{"compound": "Al3As2Sb", "space_group": "P3m1", "system": "Te substitutional on As (site 1 of 2), 1-in-8 replacement", "method": "DFT (PBEsol)", "theoretical widest DOS gap near the Fermi level E_F [eV]": 0.447, "theoretical electronic gap between occupied and empty levels [eV]": 0.000}
{"compound": "SnSi3O8", "space_group": "Cmmm", "method": "DFT (PBEsol)", "cell length a [angstrom]": 6.058, "lattice constant b [angstrom]": 6.229, "unit-cell parameter c [angstrom]": 5.679}
{"compound": "InAlNSb", "space_group": "P3m1", "system": "(11-20) surface, 3.9 Å film", "method": "r²SCAN+SOC", "theoretical bandgap [eV]": 1.74}
{"compound": "Mg3NF3", "space_group": "Pm-3m", "system": "neutral F vacancy defect, 28 atoms per supercell", "method": "DFT (PBEsol)", "cell spin magnetic moment [Bohr magnetons]": 1, "largest local magnetic moment (spin contribution) [Bohr magnetons]": 0.038}
{"compound": "Hg2AsI", "space_group": "R3m", "system": "(11-20) surface, 9.0 Å film", "method": "DFT (PBE)", "electron affinity [eV]": 3.27}
{"compound": "WS2 (tungsten disulphide)", "system": "neutral S vacancy defect in a sheet, 36 atoms per supercell", "method": "DFT (PBEsol)", "thickness between the outermost atoms [angstrom]": 3.253, "average outward displacement of the defect's nearest neighbors [angstrom]": -0.021, "largest displacement of a host atom [angstrom]": 0.092}
{"compound": "Cd2SSe", "space_group": "P3m1", "system": "As substitutional on Se, 1-in-9 replacement", "method": "DFT (PBEsol)", "theoretical widest DOS gap near the Fermi level E_F [eV]": 0.401, "theoretical electronic gap between occupied and empty levels [eV]": 0.000}
{"compound": "CdZn5S3O3", "space_group": "P3m1", "method": "AM05", "theoretical bandgap [eV]": 0.00}
{"compound": "FeCo2", "space_group": "P-6m2", "method": "DFT (PBEsol)", "cell length a [angstrom]": 2.442, "unit-cell parameter c [angstrom]": 12.02, "density [g cm⁻³]": 9.290, "mean distance to the closest neighbouring atom [angstrom]": 2.439, "shortest interatomic distance [angstrom]": 2.435}
{"compound": "Sn2GeS2Se4", "system": "As substitutional on Se (site 1 of 4) in a sheet, 8.33% As substitution", "method": "PBE+D3(BJ)", "remark": "doubtful", "workfunction [eV]": 4.94}
{"compound": "CdBiO2Br", "space_group": "P21/m", "method": "hybrid DFT (HSE06)", "theoretical direct band gap [eV]": 3.981}
{"compound": "HfTi", "space_group": "Cm", "system": "neutral Ti vacancy (site 1 of 3), 36-atom cell", "method": "DFT (PBEsol)", "average outward displacement of the defect's nearest neighbors [angstrom]": -0.041, "largest displacement of a host atom [angstrom]": 0.343}
{"compound": "Mg4Zn4Te5Se3", "space_group": "Pm", "method": "DFT (LDA)", "electron band mass [m₀]": 0.11}
{"compound": "Li2MnN2", "space_group": "P-3m1", "system": "O substitutional on N, 1-in-18 replacement", "method": "DFT (PBEsol)", "cell spin magnetic moment [Bohr magnetons]": 26, "largest local magnetic moment (spin contribution) [Bohr magnetons]": 2.410}
{"compound": "NiAgIn", "space_group": "P3m1", "system": "(11-20) surface, 6.6 Å film", "method": "DFT (PBEsol)", "density of states within about 0.2 eV of the Fermi energy [states/eV per atom]": 0.590}
{"compound": "BN (boron nitride)", "space_group": "F-43m", "system": "(110)-oriented surface, 5.1 Å thick film", "method": "revTPSS", "electron affinity [eV]": 3.83, "measured": "BN (cubic, F-43m): electron affinity = -0.3 eV"}
{"compound": "In2Ga2SSe3", "space_group": "P3m1", "system": "neutral Se-on-S antisite, under +1% of biaxial strain in the (0001) plane (on the ordered crystal's own axes), 32-atom cell, from the pure elements", "method": "DFT (LDA)", "remark": "doubtful: it includes the strain energy of another functional's geometry", "E_f [eV]": 0.10}
{"compound": "PtTeSe", "system": "two-dimensional (2D) nanosheet", "method": "DFT (PBEsol)", "theoretical bandgap [eV]": 1.01}
{"compound": "(110)-oriented HfPdAl surface", "space_group": "F-43m", "system": "8.7 Å thick film", "method": "AM05", "workfunction [eV]": 3.54}
{"compound": "Al2CS", "space_group": "R3m", "method": "PET-MAD-S 1.6 (machine-learned potential)", "formation enthalpy [eV atom⁻¹]": -0.04}
{"compound": "MoSSe", "space_group": "P3m1", "method": "PBE0", "theoretical widest DOS gap near the Fermi level E_F [eV]": 1.696, "theoretical electronic gap between occupied and empty levels [eV]": 1.696, "measured": "MoSSe (P3m1): optical gap = 1.78 eV (film, 1 layer, 0 K, photoluminescence of the neutral exciton)"}
{"compound": "ScHf2Zr2AlN2", "space_group": "P3m1", "method": "DFT (PBE)", "remark": "doubtful: it includes the strain energy of another functional's geometry", "formation enthalpy [eV atom⁻¹]": -1.06}
{"compound": "cubic BiAlO3", "method": "DFT (r2SCAN)", "remark": "doubtful", "directionally averaged hole effective mass (harmonic mean) [m₀]": 1.209}
{"compound": "WMoSe2Te2", "space_group": "P3m1", "system": "Bi substitutional on Se (next to 3 Mo), 1-in-8 replacement", "method": "r²SCAN+rVV10", "theoretical widest DOS gap near the Fermi level E_F [eV]": 0.551, "theoretical electronic gap between occupied and empty levels [eV]": 0.000}
{"compound": "Ruddlesden–Popper Sr3Ti2O7", "space_group": "I4/mmm", "system": "Ta substituting for Ti, 1 in 4", "method": "DFT (PBEsol)", "remark": "doubtful", "unit-cell parameter c [angstrom]": 20.32}
{"compound": "(100)-oriented GaAlP2 surface", "space_group": "Pmn21", "system": "3.8 Å thick film", "method": "HSE06@PBE", "electron affinity [eV]": 3.51}
{"compound": "(001)-oriented delta-titanium mononitride surface", "system": "6.3 Å thick film", "method": "DFT (PBEsol)", "density of states within about 0.2 eV of the Fermi energy [states/eV per atom]": 0.400}
{"compound": "(11-20)-oriented PbCdSeTe surface", "space_group": "R3m", "system": "4.4 Å thick film", "method": "WC", "theoretical bandgap [eV]": 1.97}
{"compound": "hexagonal molybdenum phosphide", "system": "S substitutional on P, 25% S substitution", "method": "DFT (PBEsol)", "density of states within about 0.4 eV of the Fermi energy [states/eV per atom]": 0.410}
{"compound": "CSi3", "space_group": "Pm", "system": "neutral O interstitial, supercell of 24 atoms, under carbon-rich conditions", "method": "r²SCAN+rVV10", "remark": "doubtful: it includes the strain energy of another functional's geometry", "E_f [eV]": -3.43}
{"compound": "HfZrAl6", "space_group": "I4mm", "method": "PET-OMAD-S (machine-learned potential)", "bulk modulus B_0 [GPa]": 99}
{"compound": "HfSn2GeSi2N8", "space_group": "Pm", "method": "DFT (PBEsol)", "theoretical bandgap [eV]": 1.45}